Simulation summary

GGA-PBEsol run on IrRh4Al5 (P4/m) finished: formation energy per atom = -1.1 eV per atom
GGA-PBEsol run on LaNiO2 (P4/mmm), -3% biaxial strain in the (100) plane finished: volume per atom = 12 Å³ per atom
DFT-LDA run on VCu (P2_1/m) finished: electronic density of states near the Fermi level (within about 0.2 eV) = 0.912 states/eV per atom
rVV10 run on Pb2MgI6 (P-31m) finished: volume per atom = 41 Å³ per atom
PBEsol+D3 run on InAl4Sb5 (I-4) finished: formation energy per atom = -0.1 eV per atom
GGA-PBEsol run on rhombohedral aluminium carbide (remark: without LO-TO splitting) finished: ω_max(Γ) = 858 cm⁻¹; vs expt.: highest zone-centre phonon = 864.4 cm⁻¹ (powder, Raman)
LAK run on CaZn5As4 (P-3m1) finished: calculated band-gap energy = 0.0 eV
HSE run on Pt2Pd3Cu (P4/mmm) finished: electronic density of states near the Fermi level (within about 0.4 eV) = 0.884 states/eV per atom
r²SCAN run on KScSe2 (P-3m1) finished: lattice parameter a = 3.976 Å, c = 7.731 Å, ρ_calc = 3.797 g/cc, ⟨dNN⟩ = 2.882 Å
HSE run on geikielite (magnesium metatitanate) finished: volume per atom = 10 Å³ per atom; vs expt.: volume = 10.25 Å³/atom (diffraction)
GGA-PBEsol run on Zn2PbO4 (Cmmm) (remark: without LO-TO splitting) finished: ω_max(Γ) = 559 cm⁻¹
GGA-PBEsol run on Na2CdZn3AlGaS8 (P1), at the lattice parameters of Ag2CdZn3AlGaS8 finished: ⟨dNN⟩ = 2.309 Å, average distance from the Na site to its 4 nearest neighbors = 2.603 Å
HSE run on Mn2InGa (P4/mmm) finished: volume per atom = 18 Å³ per atom
HSE run on TaNbCo6Al4 (I4/mmm), biaxial ε∥ = -2.25%, (001) plane (remark: without LO-TO splitting) finished: ω_max(Γ) = 446 cm⁻¹
rVV10 run on ZrTiTe6 (Pm) (remark: without LO-TO splitting) finished: ω_max(Γ) = 234 cm⁻¹
r²SCAN run on Na2LiLu3S6 (C2/m) finished: formation energy per atom = -2.1 eV per atom
GGA-PBEsol run on IrCuZn4 (P4/mmm) (remark: without LO-TO splitting) finished: ω_max(Γ) = 213 cm⁻¹
HSE run on chalcopyrite CuAlSe2 (I-42d) finished: calculated band-gap energy = 2.3 eV; vs expt.: band gap = 2.7 eV (chalcopyrite, direct)
r²SCAN run on CuAgZnGeS4 (I-4), at the lattice parameters of CuAgZnSnS4 (remark: without LO-TO splitting) finished: ω_max(Γ) = 333 cm⁻¹
GGA-PBEsol run on MnAlPb (I4mm) finished: volume per atom = 19 Å³ per atom
GGA-PBEsol run on BaMn2SbAs (I4mm) (remark: not the ground state) finished: volume per atom = 21 Å³ per atom
r²SCAN run on Ba2ZrSnO6 (Fm-3m) (remark: doubtful: two programs disagree under PBEsol) finished: softest optical mode frequency at q = 0 (negative if unstable) = 78.83 cm⁻¹
HSE run on NiInSn (Ima2) finished: calculated band-gap energy = 0.0 eV
GGA-PBEsol run on HfRhPdZn (I-4m2) finished: second-order elastic constant C13 = 164.8 GPa, second-order elastic constant C33 = 254.2 GPa, second-order elastic constant C44 = 89.04 GPa, ħω_p (directional average) = 4.956 eV, ab-plane unscreened plasma frequency = 2.914 eV, c-axis Drude plasma frequency = 7.530 eV